DFT results

Q: What does PBEsol give for an atomically thin sheet of HfSe2 (biaxial strain ε∥ = +4%)?
A: The mean distance to the nearest neighbour is 2.686 Å, the height between the outermost atoms is 3.005 Å, the shortest distance from Se to its first shell of neighbours is 2.686 Å and the longest distance from Se to its first shell of neighbours is 2.686 Å.

Task: estimate the rev-vdW-DF2 result for a sheet of Cd2SeTe.
Answer: density of states within about 0.2 eV of the Fermi level 0.204 states/eV per atom

Task: estimate the optB88-vdW result for cubic Cu2O (Pn-3m, cubic) ((111) in-plane biaxial strain of +2.4%, no out-of-plane cell relaxation).
Answer: lowest optical phonon at the zone centre (negative if imaginary) -41.76 cm⁻¹

Q: What does SevenNet-l3i5+D3(BJ) (machine-learned potential) give for monoclinic ordered Hg0.125Mg0.875S0.75Se0.25 (Cm, monoclinic)?
A: The bulk modulus is 56 GPa.

Task: estimate the PBE result for tetragonal Hf2V2Pd4Si7 (I4/mmm, tetragonal).
Answer: net moment 0.0 μB/atom

Task: estimate the PBEsol result for orthorhombic ordered WGe0.5Si0.5O4 (Cmmm, orthorhombic).
Answer: energy of formation -2.1 eV/atom

Task: estimate the r2SCAN+rVV10 result for L21 TaRu2Al.
Answer: volume 14 Å³/atom

Task: estimate the revPBE result for trigonal ordered Mg0.5Zn0.5O (P3m1, trigonal).
Answer: volume 13 Å³/atom

Task: estimate the PET-OMat-S (machine-learned potential) result for orthorhombic CrMn2Ni3P3 (Amm2, orthorhombic).
Answer: shear modulus (Hill average) 78.74 GPa and Young's modulus (Hill average) 199.4 GPa

Q: What does PET-OMat-S (machine-learned potential) give for tetragonal PbAl2SnO6 (P4/mmm, tetragonal) (remark: without LO-TO splitting)?
A: The top optical phonon is 809 cm-1.

Task: estimate the RPBE result for hexagonal Mn3Sn (P6_3/mmc, hexagonal) (ferromagnetic (0001) planes stacked antiferromagnetically).
Answer: net moment 0.0 μB/atom

Task: estimate the mBJ result for orthorhombic ordered Hf0.25Zr0.25Ti0.5O2 (Imm2, orthorhombic) (remark: doubtful).
Answer: mean electron mass 1.11 m_e

Task: estimate the PBE result for orthorhombic YFe4Ge2 (Pnnm, orthorhombic).
Answer: volume 15 Å³/atom

Q: What does PBEsol give for AgCu4As3S4 (Pm)?
A: The density of states within about 0.4 eV of the Fermi level is 0.327 states/eV per atom.

Q: What does LDA give for rhombohedral ScZnInO4 (R3m, rhombohedral) (remark: without LO-TO splitting)?
A: The top optical phonon is 643 cm-1.

Task: estimate the PBEsol result for cubic perovskite SrHfS3.
Answer: elastic constant C44 28.24 GPa, Poisson's ratio (Hill average) 0.290, longitudinal speed of sound in a polycrystal 5.197 km/s, transverse speed of sound in a polycrystal 2.828 km/s and elastic Debye temperature 326.1 K

Task: estimate the PBE result for hexagonal Pd2RuIrGe2 (P-6m2, hexagonal).
Answer: density of states within about 0.2 eV of the Fermi level 0.727 states/eV per atom

Q: What does PBE give for wurtzite ZnTe (P63mc) (+1.6% biaxial strain in the (0001) plane)?
A: The strain normal to the (0001) plane is -0.781 %.

Q: What does PBE give for tetragonal Sr2PtTeO6 (I4/m, tetragonal)?
A: The lattice constant a is 5.760 Å, the lattice constant c is 8.370 Å, the density is 7.103 g/cm³, the mean distance to the nearest neighbour is 2.186 Å, the shortest distance from Pt to its first shell of neighbours is 2.068 Å and the longest distance from Pt to its first shell of neighbours is 2.090 Å.

Q: What does PET-OMat-S (machine-learned potential) give for tetragonal K3BaSe2Cl (P4/mmm, tetragonal)?
A: The volume is 40 Å³/atom.

Q: What does PBEsol give for orthorhombic ordered W0.5Mo0.5Se2 (Pmma, orthorhombic) ((100) plane strained biaxially by +3%)?
A: The calculated band gap is 0.7 eV.
In experiments on W0.5Mo0.5Se2 (monolayer, P63/mmc), the optical gap is 1.57 eV (monolayer, 300 K, photoluminescence).

Task: estimate the HSE06@PBE result for cubic Cs2SeBr6 (Fm-3m, cubic) (+2.4% uniaxial deformation along [111]).
Answer: calculated smallest direct gap 3.118 eV

Q: What does SevenNet-0 (machine-learned potential) give for rhombohedral CaMnS2 (R3m, rhombohedral) (remark: not the ground state)?
A: The shear modulus (Hill average) is 12.12 GPa, the Young's modulus (Hill average) is 33.28 GPa, the elastic constant C11 is 62.19 GPa, the elastic constant C12 is 35.44 GPa, the elastic constant C13 is 30.94 GPa and the elastic constant C33 is 72.78 GPa.

Task: estimate the PBE result for a sheet of GaTe (-1.2% biaxial strain in its plane).
Answer: energy relative to the unstrained cell 2.386 meV/atom and mean in-plane stress, positive in tension -0.884 N/m

Q: What does PBEsol give for beta-CoAl (+2.25% uniaxial deformation along [001]) (remark: without LO-TO splitting)?
A: The top optical phonon is 337 cm-1.

Task: estimate the PET-OMAD-S (machine-learned potential) result for trigonal HfNb2N3 (P-3m1, trigonal).
Answer: volume 11 Å³/atom

Task: estimate the r2SCAN result for Cd3Hg3S5Se (P3m1).
Answer: energy of formation -0.5 eV/atom

Q: What does PBE give for HfSi6C4Ge3 (R3m)?
A: The calculated band gap is 0.0 eV.

Task: estimate the PBE result for Ti2SiGe (C2/m) (-3.6% biaxial strain in the (010) plane).
Answer: volume 15 Å³/atom

Task: estimate the LDA result for rhombohedral Au5Sn (R32, rhombohedral) (-4.5% [1-100] uniaxial strain, lateral dimensions fixed).
Answer: calculated band gap 0.0 eV
Experimentally, unstrained Au5Sn (R32) has a band gap of 0 eV (a metal, no gap).

Task: estimate the PBE result for trigonal Mn3PtRu2Sb3 (P3m1, trigonal) (remark: doubtful: it includes the strain energy of another functional's geometry).
Answer: energy of formation -0.1 eV/atom

Q: What does HSE06@PBE give for rosiaite (PbSb2O6) ((10-10) plane strained biaxially by +1.6%)?
A: The calculated smallest direct gap is 3.694 eV.